First-principles data

compound; space group; system; theory; volume [Å³ per atom]; experiment
Ac4GeSe3; #139; -; DFT-r2SCAN; 33; -
In2SnBi; P4mm; -; r²SCAN+rVV10; 28; -
AlSbO4; I41md; -; r²SCAN+rVV10; 10; -
bismuth selenochloride; #62; -; DFT-r2SCAN; 30; -
Pd6La2Ge; #225; -; DFT-r2SCAN; 19; -
ordered Ga0.5Al0.5Te; #36; without spin polarization; r²SCAN+rVV10; 31; -
Ca3SiO5; Cm; -; DFT-r2SCAN; 13; volume = 13.36 Å³/atom (diffraction)
PtBa2; #164; -; r²SCAN+rVV10; 45; -
Ge29Se27; #8; -; r²SCAN+D4; 28; -
Ta2CsO5F; #119; -; DFT-r2SCAN; 16; -
Rh5Si4; #11; -; DFT-r2SCAN; 14; -
Al2Cu2Si3P4Se4; #81; -; DFT-HSE06; 20; -